Simulation summary

At the SevenNet-0 (machine-learned potential) level, Al2YLaO6 in I-42m, No. 121 (remark: without LO-TO splitting) shows a highest zone-center phonon frequency of 736 cm⁻¹.
At the SevenNet-0+D3(BJ) (machine-learned potential) level, stannite-type HgCu2GeS4 (+0.75% biaxial strain in the (001) plane) (remark: without LO-TO splitting) shows a highest zone-center phonon frequency of 352 cm⁻¹.
At the GGA-PBEsol level, C54 TiSi2 (at 6 GPa) (remark: without LO-TO splitting) shows a highest zone-center phonon frequency of 466 cm⁻¹.
According to PET-OMAD-S (machine-learned potential), anti-CdI2-type Ti2O (-1.5% biaxial strain in the (0001) plane) (remark: without LO-TO splitting) has a highest zone-center phonon frequency of 527 cm⁻¹.
At the MACE-MPA-0 (machine-learned potential) level, PbZrSr2O6 in P4/mmm, No. 123 (remark: without LO-TO splitting) shows a highest zone-center phonon frequency of 725 cm⁻¹.
At the vdW-DF-cx level, IrRh in P4/mmm (-2.25% biaxial strain in the (001) plane, other dimensions held) (remark: without LO-TO splitting) shows a highest zone-center phonon frequency of 245 cm⁻¹.
At the SevenNet-l3i5 (machine-learned potential) level, ZrMo2Si2 in I4/mmm, No. 139 (remark: without LO-TO splitting) shows a highest zone-center phonon frequency of 496 cm⁻¹.
According to PET-MAD-S 1.6 (machine-learned potential), NbTi2Hf3N6 in Amm2, No. 38 (remark: without LO-TO splitting) has a highest zone-center phonon frequency of 628 cm⁻¹.
At the PBE+D3(BJ) level, ZrGeTe in P4/nmm (-2.4% uniaxial strain along [001]) (remark: without LO-TO splitting) shows a highest zone-center phonon frequency of 257 cm⁻¹.
According to GGA-PBEsol, ceria (CeO2) in Fm-3m (+1% biaxial strain in the (001) plane, other dimensions held) (remark: without LO-TO splitting) has a highest zone-center phonon frequency of 431 cm⁻¹. Measurements on unstrained CeO2 (cubic fluorite, Fm-3m) find a highest zone-centre phonon of 464 cm⁻¹ (ceramic, 300 K, Raman scattering).
At the GGA-PBEsol level, ordered Hf0.5Zr0.5O2 in P-4m2, No. 115 (+3% biaxial strain in the (001) plane) (remark: without LO-TO splitting) shows a highest zone-center phonon frequency of 634 cm⁻¹.
According to GGA-PBEsol, AgNaCl2 in P4/mmm, No. 123 (remark: without LO-TO splitting) has a highest zone-center phonon frequency of 214 cm⁻¹.
At the GGA-PBEsol level, ZnCd2F6 in P-3m1, No. 164 (remark: without LO-TO splitting) shows a highest zone-center phonon frequency of 384 cm⁻¹.
At the MACE-MPA-0 (machine-learned potential) level, La2LuScO6 in Pm (remark: without LO-TO splitting) shows a highest zone-center phonon frequency of 569 cm⁻¹.
According to MACE-MPA-0 (machine-learned potential), AgBO2 in I-42d, No. 122 (remark: without LO-TO splitting) has a highest zone-center phonon frequency of 938 cm⁻¹.
According to GGA-PBE, a sheet of Sb2SeTe2 (+1.2% biaxial strain in its plane) (remark: without LO-TO splitting) has a highest zone-center phonon frequency of 174 cm⁻¹.
According to PET-OMat-S (machine-learned potential), Mn6AuAlC2 in P4/mmm (remark: without LO-TO splitting) has a highest zone-center phonon frequency of 671 cm⁻¹.
At the MACE-MPA-0 (machine-learned potential) level, YLuPBi in R3m, No. 160 (remark: without LO-TO splitting) shows a highest zone-center phonon frequency of 254 cm⁻¹.
According to EAM (force field), L12 Ni3Pd (remark: without LO-TO splitting) has a highest zone-center phonon frequency of 280 cm⁻¹.
According to SevenNet-l3i5 (machine-learned potential), NiPtFeMn in Pmmm, No. 47 (remark: without LO-TO splitting) has a highest zone-center phonon frequency of 230 cm⁻¹.
According to GFN1-xTB (tight binding), β-tin Ge in I41/amd (remark: without LO-TO splitting) has a highest zone-center phonon frequency of 81 cm⁻¹. Experimentally, Ge (diamond type, Fd-3m) has a highest zone-centre phonon of 301 cm⁻¹ (Raman scattering).
According to GGA-PBEsol, FeBi2ScO6 in R3, No. 146 (remark: not the ground state; without LO-TO splitting) has a highest zone-center phonon frequency of 633 cm⁻¹.
According to PET-MAD-S 1.6+D3(BJ) (machine-learned potential), VTaNa2O6 in Fm-3m, No. 225 (at 12 GPa) (remark: without LO-TO splitting) has a highest zone-center phonon frequency of 1034 cm⁻¹.
According to PET-OMat-S (machine-learned potential), GaRu3 in I4/mmm, No. 139 (remark: without LO-TO splitting) has a highest zone-center phonon frequency of 232 cm⁻¹.
At the SevenNet-l3i5 (machine-learned potential) level, CdAg in Pm-3m (remark: without LO-TO splitting) shows a highest zone-center phonon frequency of 118 cm⁻¹.
At the LDA level, rocksalt PbSe in Fm-3m, No. 225 (-0.8% uniaxial strain along [110]) (remark: without LO-TO splitting) shows a highest zone-center phonon frequency of 41 cm⁻¹. Experimentally, unstrained PbSe (NaCl type, Fm-3m) has a zone-centre TO phonon of 44 cm⁻¹ (77 K).
According to GGA-PBE, Al2GaSbAs2 in I-4m2, No. 119 (at 6 GPa) (remark: without LO-TO splitting) has a highest zone-center phonon frequency of 388 cm⁻¹.
At the EAM (force field) level, CuCo3 in Pmmm, No. 47 (remark: without LO-TO splitting) shows a highest zone-center phonon frequency of 309 cm⁻¹.
According to LDA, ordered Sn0.1Si0.4Ge0.5 in I-4m2, No. 119 (remark: without LO-TO splitting) has a highest zone-center phonon frequency of 404 cm⁻¹.
According to PBEsol+D3, Zn2SeTe in P3m1 (remark: without LO-TO splitting) has a highest zone-center phonon frequency of 235 cm⁻¹.
According to PET-OMAD-S (machine-learned potential), GaBP2 in R3m, No. 160 (-2% biaxial strain in the (0001) plane) (remark: without LO-TO splitting) has a highest zone-center phonon frequency of 710 cm⁻¹.
According to GFN1-xTB (tight binding), ordered Ge0.5Si0.5C in P3m1, No. 156 (+3.6% biaxial strain in the (11-20) plane, other dimensions held) (remark: without LO-TO splitting) has a highest zone-center phonon frequency of 621 cm⁻¹.